DFT results

| crystal | symmetry | system | method | remark | result | measured |
|---|---|---|---|---|---|---|
| Ti2TaC3 | Immm | sheared by +2.25% between the [001] and [100] axes | vdW-DF | - | electronic DOS in a window of about ±0.2 eV centered on the Fermi energy 0.275 states/eV per atom | - |
| WAs2 (tungsten diarsenide) | I4/mmm | - | PBE+D3(BJ) | doubtful: it relaxed to a cell whose proportions differ from the given one's by over 8% | C44 -15.27 GPa | - |
| LiCs2SbBr6 | Amm2 | - | PBE | - | longest Li–X distance (X = first-shell neighbor) 3.218 Å | - |
| ordered GaSe0.5S0.5 | P63mc | - | PBE+D3(BJ) | doubtful | total (electronic + ionic) dielectric constant 9.5 | - |
| ZrWC2 | P3m1 | - | PBEsol | - | D_calc 9.194 g/cc; average nearest-neighbour interatomic distance 2.088 Å; lattice parameter a 3.612 Å; lattice constant c 19.12 Å; mean bond length between the Zr site and its 4 nearest neighbours 2.162 Å | - |
| antiperovskite Ca3NSb | - | keeping the Ca3NBi lattice | MACE-MPA-0 (machine-learned potential) | - | polycrystalline P-wave velocity 5.459 km s⁻¹; polycrystalline shear wave velocity 3.393 km s⁻¹; Debye temperature (elastic) 386.9 K | - |
| Au2SrSe4 | I41/a | - | LAK | - | computed min. direct gap 0.761 eV | - |
| Mo2W2Ta | I4/mmm | - | PBE | - | electronic DOS in a window of about ±0.2 eV centered on the Fermi energy 0.376 states/eV per atom | - |
| MgSiN2 (magnesium silicon nitride) | R3m | (0001) in-plane biaxial strain of +3% | SCAN | - | volume per atom 11.3 A^3/atom | - |
| Mn3Fe3Sn2 | P-6m2 | -1.5% biaxial strain in the (0001) plane | MACE-MPA-0 (machine-learned potential) | - | energy relative to the unstrained structure 4.306 meV per atom; half-trace of the in-plane stress tensor (compression negative) -3.341 GPa | - |
| ScBN2 | P-6m2 | - | rev-vdW-DF2 | - | volume per atom 15.2 A^3/atom | - |
| Ti8CN3 | C222 | (001) in-plane biaxial strain of +2.4% | r2SCAN | - | electronic DOS in a window of about ±0.4 eV centered on the Fermi energy 0.482 states/eV per atom; energy relative to the unstrained structure 13.50 meV per atom; half-trace of the in-plane stress tensor (compression negative) 7.059 GPa | - |
| AlTi3N4 | Pm-3m | - | GFN1-xTB (tight binding) | - | volume per atom 8.2 A^3/atom | - |
| Al7Ni | C2/m | (001) in-plane biaxial strain of -1.5% | EAM (force field) | - | energy relative to the unstrained structure 3.042 meV per atom; half-trace of the in-plane stress tensor (compression negative) -2.214 GPa | - |
| Cr2Hf | Fd-3m | - | PET-MAD-S 1.6 (machine-learned potential) | - | lowest zone-center optical phonon frequency (negative if imaginary) 140.3 1/cm | - |
| ordered PbBr0.5I1.5 | P3m1 | - | BLYP+D3 | without LO-TO splitting | top zone-centre optical mode 126 1/cm | - |
| body-centered cubic silver | - | - | PBE | doubtful | electronic DOS in a window of about ±0.2 eV centered on the Fermi energy 0.289 states/eV per atom | - |
| SnGe6SeTe6 | Cm | +3% uniaxial strain along [100] | PBEsol | - | directionally averaged hole effective mass (harmonic mean) 0.219 mₑ | - |
| AsAlNSb | R3m | keeping the InAlNSb lattice | RPBE+D3 | - | electronic DOS in a window of about ±0.2 eV centered on the Fermi energy 0.447 states/eV per atom; average band velocity magnitude at EF 6.343 10⁵ m/s | - |
| YAlZrO5 | Amm2 | at 6 GPa | WC | - | electron effective mass m* 0.67 mₑ | - |
| Cr3Si4As2 | C222 | - | LDA | - | magnetization M 0.14 μ_B/atom | - |
| ordered CdS0.25Se0.25Te0.5 | Pm | pressure: 2 GPa | Stillinger-Weber (force field) | - | volume per atom 28.7 A^3/atom | - |
| LiAlO2 (lithium aluminum oxide) | P41212 | (001) in-plane biaxial strain of -0.5% | PBEsol | - | lattice parameter a 5.147 Å; lattice constant c 6.291 Å; D_calc 2.627 g/cc; average nearest-neighbour interatomic distance 1.806 Å; d_min(Al–first shell) 1.761 Å; longest Al–X distance (X = first-shell neighbor) 1.774 Å | unstrained LiAlO2 (P41212): a = 5.169, c = 6.268 Å; unstrained LiAlO2 (γ, P41212): density 2.55 g/cm³ |
| NiAs2 (nickel diarsenide) | Pa-3 | keeping the PtAs2 lattice | PBE | without LO-TO splitting | top zone-centre optical mode 212 1/cm | - |